## laurionite-type Pb(OH)Br
r2SCAN results
frequency of the highest optical mode at q = 0 neglecting LO–TO splitting: 3736 cm-1
wavenumber of the most intense Raman band: 69 cm-1
differential Raman cross-section per unit volume of the most intense peak above 50 cm⁻¹: 651.5 10⁻⁹ per cm and steradian
combined scattering efficiency of all Raman peaks above 50 cm⁻¹ (longitudinal optical phonons omitted): 2357.3 10⁻⁹ per cm and steradian
integrated intensity of the dominant Raman line normalised to the sum over all lines above 50 cm⁻¹ (LO lines excluded): 28 %

## trigonal Mg₃Br₅F [P31m, no. 157]
r2SCAN results
frequency of the highest optical mode at q = 0 neglecting LO–TO splitting: 339 cm-1
position of the strongest Raman peak between 120 and 400 cm⁻¹: 141 cm-1
absolute Raman efficiency of the dominant line in the 120–400 cm⁻¹ window: 105.4 10⁻⁹ per cm and steradian
total Raman efficiency S_tot in the 120–400 cm⁻¹ window without LO lines: 147.0 10⁻⁹ per cm and steradian
area of the most intense Raman band in the 120–400 cm⁻¹ range as a percentage of the full-spectrum area: 65 %

## tetragonal LiSrH₂F [P4/mmm, no. 123]
r2SCAN results
frequency of the highest optical mode at q = 0 neglecting LO–TO splitting: 1162 cm-1
wavenumber of the most intense infrared absorption band: 620 cm-1
strength of the most intense infrared absorption line normalised to the summed strength of all lines: 49 %
integrated intensity of the strongest infrared band: 3012 km/mol per formula unit
total integrated infrared absorption intensity per unit volume: 110.82 km/mol per Å³

## tetragonal RbHI₂ [I4/mcm, no. 140]
r²SCAN+rVV10 results
frequency of the highest optical mode at q = 0 neglecting LO–TO splitting: 774 cm-1
position of the strongest Raman peak between 120 and 400 cm⁻¹: 147 cm-1
absolute Raman efficiency of the dominant line in the 120–400 cm⁻¹ window: 202.6 10⁻⁹ per cm and steradian
total Raman efficiency S_tot in the 120–400 cm⁻¹ window without LO lines: 315.5 10⁻⁹ per cm and steradian
area of the most intense Raman band in the 120–400 cm⁻¹ range as a percentage of the full-spectrum area: 31 %

## NaIr(HF2)2F2 [C2/m]
r2SCAN results
frequency of the highest optical mode at q = 0 neglecting LO–TO splitting: 1382 cm-1
wavenumber of the most intense infrared absorption band: 1259 cm-1
strength of the most intense infrared absorption line normalised to the summed strength of all lines: 69 %
integrated intensity of the strongest infrared band: 9858 km/mol per formula unit
total integrated infrared absorption intensity per unit volume: 114.10 km/mol per Å³

## tetragonal Cs₂NaBiCl₆ [I4/m, no. 87]
r²SCAN+rVV10 results
frequency of the highest optical mode at q = 0 neglecting LO–TO splitting: 283 cm-1
position of the strongest Raman peak between 120 and 400 cm⁻¹: 283 cm-1
absolute Raman efficiency of the dominant line in the 120–400 cm⁻¹ window: 122.8 10⁻⁹ per cm and steradian
total Raman efficiency S_tot in the 120–400 cm⁻¹ window without LO lines: 127.7 10⁻⁹ per cm and steradian
area of the most intense Raman band in the 120–400 cm⁻¹ range as a percentage of the full-spectrum area: 18 %
lab value: Cs2NaBiCl6 (Fm-3m): highest zone-centre phonon 286 cm⁻¹ (film, Raman)

## tetragonal TaVH₃ [P4/nmm, no. 129]
r2SCAN results
frequency of the highest optical mode at q = 0 neglecting LO–TO splitting: 1478 cm-1
min. optical phonon freq.: 80 cm-1
frequency of H vibrating in phase with its periodic images: 1316 cm-1

## tetragonal Li₂CuP₂ [I4̄m2, no. 119]
r2SCAN results
frequency of the highest optical mode at q = 0 neglecting LO–TO splitting: 528 cm-1
min. optical phonon freq.: 128 cm-1
RMS phonon frequency: 286 cm-1

## cubic RhH₂ [Fm3̄m, no. 225]
r²SCAN+rVV10 results
frequency of the highest optical mode at q = 0 neglecting LO–TO splitting: 1057 cm-1
min. optical phonon freq.: 427 cm-1
frequency of H vibrating in phase with its periodic images: 805 cm-1

## rhombohedral La₃AcO₄F₄ [R3m, no. 160]
r2SCAN results
frequency of the highest optical mode at q = 0 neglecting LO–TO splitting: 525 cm-1
position of the strongest Raman peak between 120 and 400 cm⁻¹: 361 cm-1
absolute Raman efficiency of the dominant line in the 120–400 cm⁻¹ window: 91.4 10⁻⁹ per cm and steradian
total Raman efficiency S_tot in the 120–400 cm⁻¹ window without LO lines: 298.9 10⁻⁹ per cm and steradian
area of the most intense Raman band in the 120–400 cm⁻¹ range as a percentage of the full-spectrum area: 25 %

## tetragonal BaSr₂GaS₄Cl [I4/mcm, no. 140]
r²SCAN+rVV10 results
frequency of the highest optical mode at q = 0 neglecting LO–TO splitting: 384 cm-1
position of the strongest Raman peak between 120 and 400 cm⁻¹: 378 cm-1
absolute Raman efficiency of the dominant line in the 120–400 cm⁻¹ window: 178.8 10⁻⁹ per cm and steradian
total Raman efficiency S_tot in the 120–400 cm⁻¹ window without LO lines: 413.4 10⁻⁹ per cm and steradian
area of the most intense Raman band in the 120–400 cm⁻¹ range as a percentage of the full-spectrum area: 39 %

## monoclinic SrPt₂As₂ [P2₁/c, no. 14]
r2SCAN results
frequency of the highest optical mode at q = 0 neglecting LO–TO splitting: 225 cm-1
min. optical phonon freq.: 35 cm-1
frequency of Sr vibrating in phase with its periodic images: 117 cm-1

## trigonal Rb₂LiNiH₆ [P3̄m1, no. 164]
r2SCAN results
frequency of the highest optical mode at q = 0 neglecting LO–TO splitting: 1541 cm-1
min. optical phonon freq.: 64 cm-1

## trigonal Li₆PdSi₂ [P3m1, no. 156]
r2SCAN results
frequency of the highest optical mode at q = 0 neglecting LO–TO splitting: 461 cm-1
min. optical phonon freq.: 98 cm-1
RMS phonon frequency: 308 cm-1

## K2S2O5 [P21/m]
r2SCAN results
frequency of the highest optical mode at q = 0 neglecting LO–TO splitting: 1176 cm-1
position of the strongest Raman peak between 120 and 400 cm⁻¹: 231 cm-1
absolute Raman efficiency of the dominant line in the 120–400 cm⁻¹ window: 188.9 10⁻⁹ per cm and steradian
total Raman efficiency S_tot in the 120–400 cm⁻¹ window without LO lines: 269.0 10⁻⁹ per cm and steradian
area of the most intense Raman band in the 120–400 cm⁻¹ range as a percentage of the full-spectrum area: 40 %

## SrHf(BO3)2 [R-3]
r2SCAN results
frequency of the highest optical mode at q = 0 neglecting LO–TO splitting: 1254 cm-1
position of the strongest Raman peak between 700 and 1400 cm⁻¹: 1254 cm-1
absolute Raman efficiency of the dominant line in the 700–1400 cm⁻¹ window: 32.0 10⁻⁹ per cm and steradian
total Raman efficiency S_tot in the 700–1400 cm⁻¹ window without LO lines: 35.7 10⁻⁹ per cm and steradian
area of the most intense Raman band in the 700–1400 cm⁻¹ range as a percentage of the full-spectrum area: 24 %